{"formula": "stannite-type Cu₂ZnGeTe₄", "xc": "PBE+D3", "elastic stiffness constant C44 [GPa]": 29.68, "polycrystalline Poisson's ratio ν (Hill average)": 0.342, "polycrystalline longitudinal elastic wave velocity v_l [km/s]": 3.945, "transverse elastic wave velocity in the polycrystal [km/s]": 1.932, "elastic-constant Debye temperature T_D [K]": 214.3}
{"formula": "CoCl₂", "sg": "#164", "xc": "rev-vdW-DF2", "elastic stiffness constant C44 [GPa]": 6.95, "highest spin moment of any atom [μB]": 2.478, "polycrystalline Poisson's ratio ν (Hill average)": 0.316, "measured": "CoCl2 (rhombohedral, R-3m): ordered moment 3.1 μB (for Co, neutron diffraction)"}
{"formula": "Mg3SSe2", "sg": "I-4m2", "xc": "MACE-MPA-0 (machine-learned potential)", "elastic stiffness constant C44 [GPa]": 26.56, "polycrystalline Poisson's ratio ν (Hill average)": 0.340, "polycrystalline longitudinal elastic wave velocity v_l [km/s]": 5.173, "transverse elastic wave velocity in the polycrystal [km/s]": 2.546, "elastic-constant Debye temperature T_D [K]": 287.9}
{"formula": "InGaAlSb3", "sg": "P3m1", "xc": "GGA-PBE", "elastic stiffness constant C44 [GPa]": 21.65, "polycrystalline Poisson's ratio ν (Hill average)": 0.265, "empirically estimated Vickers hardness [GPa]": 3.581, "polycrystalline longitudinal elastic wave velocity v_l [km/s]": 3.870, "transverse elastic wave velocity in the polycrystal [km/s]": 2.188, "elastic-constant Debye temperature T_D [K]": 227.7}
{"formula": "AuLiZn₂", "sg": "#225", "xc": "vdW-DF-cx", "elastic stiffness constant C44 [GPa]": 67.43, "polycrystalline Poisson's ratio ν (Hill average)": 0.371}
{"formula": "B₂NP", "sg": "#156", "xc": "PET-OMat-S (machine-learned potential)", "elastic stiffness constant C44 [GPa]": 163.1}
{"formula": "WSiC₂", "sg": "#156", "xc": "PET-OMat-S (machine-learned potential)", "elastic stiffness constant C44 [GPa]": 37.01, "polycrystalline Poisson's ratio ν (Hill average)": 0.353, "polycrystalline longitudinal elastic wave velocity v_l [km/s]": 6.147, "transverse elastic wave velocity in the polycrystal [km/s]": 2.929, "elastic-constant Debye temperature T_D [K]": 432.4}
{"formula": "In₄GaAlN₆", "sg": "#156", "xc": "GFN1-xTB (tight binding)", "elastic stiffness constant C44 [GPa]": 26.56, "polycrystalline Poisson's ratio ν (Hill average)": 0.326, "empirically estimated Vickers hardness [GPa]": 4.870, "polycrystalline longitudinal elastic wave velocity v_l [km/s]": 4.704, "transverse elastic wave velocity in the polycrystal [km/s]": 2.391, "elastic-constant Debye temperature T_D [K]": 318.6}
{"formula": "Nb4AlN5", "sg": "R-3m", "xc": "MACE-MPA-0 (machine-learned potential)", "elastic stiffness constant C44 [GPa]": 148.1}
{"formula": "MgCaZnO₃", "sg": "#156", "xc": "MACE-MPA-0 (machine-learned potential)", "elastic stiffness constant C44 [GPa]": 16.62}
{"formula": "ScRu", "sg": "Pm-3m", "case": "on the lattice of ScPt", "xc": "RPBE", "elastic stiffness constant C44 [GPa]": 29.01, "polycrystalline Poisson's ratio ν (Hill average)": 0.317, "polycrystalline longitudinal elastic wave velocity v_l [km/s]": 4.660, "transverse elastic wave velocity in the polycrystal [km/s]": 2.411, "elastic-constant Debye temperature T_D [K]": 304.3}
{"formula": "HgZn2S3", "sg": "P63mc", "xc": "Stillinger-Weber (force field)", "elastic stiffness constant C44 [GPa]": 21.98}
{"formula": "ordered In₀.₅Ga₀.₅N", "sg": "#115", "xc": "GGA-PBE", "elastic stiffness constant C44 [GPa]": 98.38}
{"formula": "Sr₂ZrNbO₆", "sg": "#123", "xc": "SevenNet-0 (machine-learned potential)", "elastic stiffness constant C44 [GPa]": 53.46}
{"formula": "NaCl-type ZnTe", "xc": "GGA-PBEsol", "elastic stiffness constant C44 [GPa]": 17.08, "polycrystalline Poisson's ratio ν (Hill average)": 0.343, "polycrystalline longitudinal elastic wave velocity v_l [km/s]": 3.655, "transverse elastic wave velocity in the polycrystal [km/s]": 1.785, "elastic-constant Debye temperature T_D [K]": 210.8, "measured": "ZnTe (F-43m): Poisson's ratio 0.3 (isotropic average of measured elastic constants), longitudinal speed of sound 3.8 km/s (298 K); ZnTe (zincblende, F-43m): Debye temperature 223 K (from elastic constants, low-temperature limit)"}
{"formula": "NbSi7C8", "sg": "P3m1", "xc": "SevenNet-0 (machine-learned potential)", "elastic stiffness constant C44 [GPa]": 85.86, "polycrystalline Poisson's ratio ν (Hill average)": 0.280, "polycrystalline longitudinal elastic wave velocity v_l [km/s]": 9.718, "transverse elastic wave velocity in the polycrystal [km/s]": 5.375, "elastic-constant Debye temperature T_D [K]": 803.5}
{"formula": "AlScO₃", "sg": "#221", "xc": "GGA-PBE", "elastic stiffness constant C44 [GPa]": 126.0, "polycrystalline Poisson's ratio ν (Hill average)": 0.235, "polycrystalline longitudinal elastic wave velocity v_l [km/s]": 9.573, "transverse elastic wave velocity in the polycrystal [km/s]": 5.634, "elastic-constant Debye temperature T_D [K]": 872.0, "measured": "AlScO3 (Pnma): longitudinal speed of sound 9.25 km/s (polycrystal, bulk density 4.15 g/cm3), transverse speed of sound 4.86 km/s (polycrystal, bulk density 4.15 g/cm3)"}
{"formula": "wurtzite InSb", "xc": "revPBE", "remark": "doubtful", "elastic stiffness constant C44 [GPa]": 15.32, "polycrystalline Poisson's ratio ν (Hill average)": 0.281, "empirically estimated Vickers hardness [GPa]": 2.653, "polycrystalline longitudinal elastic wave velocity v_l [km/s]": 3.303, "transverse elastic wave velocity in the polycrystal [km/s]": 1.823, "elastic-constant Debye temperature T_D [K]": 181.3, "measured": "InSb (F-43m): Poisson's ratio 0.298 (isotropic average of measured elastic constants), Knoop hardness 2.2 GPa, longitudinal speed of sound 3.59 km/s (293 K), transverse speed of sound 1.91 km/s (293 K); InSb (zincblende, F-43m): Debye temperature 203 K (300 K)"}
{"formula": "AlB₂", "sg": "#191", "case": "with the lattice vectors of MgB₂", "xc": "PET-OMAD-S (machine-learned potential)", "elastic stiffness constant C44 [GPa]": 0.63}
{"formula": "SnTiSi2O8", "sg": "I-4m2", "xc": "SevenNet-l3i5 (machine-learned potential)", "elastic stiffness constant C44 [GPa]": 61.82, "polycrystalline Poisson's ratio ν (Hill average)": 0.333, "polycrystalline longitudinal elastic wave velocity v_l [km/s]": 8.372, "transverse elastic wave velocity in the polycrystal [km/s]": 4.192, "elastic-constant Debye temperature T_D [K]": 640.2}
{"formula": "CdYPd", "sg": "#189", "xc": "SevenNet-0 (machine-learned potential)", "elastic stiffness constant C44 [GPa]": 18.17, "polycrystalline Poisson's ratio ν (Hill average)": 0.423, "polycrystalline longitudinal elastic wave velocity v_l [km/s]": 3.482, "transverse elastic wave velocity in the polycrystal [km/s]": 1.272, "elastic-constant Debye temperature T_D [K]": 153.2}
{"formula": "Pd2InSn", "sg": "P4/mmm", "xc": "PET-OMat-S (machine-learned potential)", "elastic stiffness constant C44 [GPa]": 22.43, "polycrystalline Poisson's ratio ν (Hill average)": 0.415, "polycrystalline longitudinal elastic wave velocity v_l [km/s]": 3.526, "transverse elastic wave velocity in the polycrystal [km/s]": 1.346, "elastic-constant Debye temperature T_D [K]": 171.7}
{"formula": "ordered In₀.₇₅Ga₀.₂₅Te", "sg": "#156", "xc": "PET-OMAD-S+D3(BJ) (machine-learned potential)", "elastic stiffness constant C44 [GPa]": 11.63}
{"formula": "PbCdS2", "sg": "R-3m", "case": "on the lattice of PbCdSe2", "xc": "PET-OMAD-S (machine-learned potential)", "elastic stiffness constant C44 [GPa]": 14.08, "polycrystalline Poisson's ratio ν (Hill average)": 0.363, "polycrystalline longitudinal elastic wave velocity v_l [km/s]": 3.016, "transverse elastic wave velocity in the polycrystal [km/s]": 1.399, "elastic-constant Debye temperature T_D [K]": 160.0}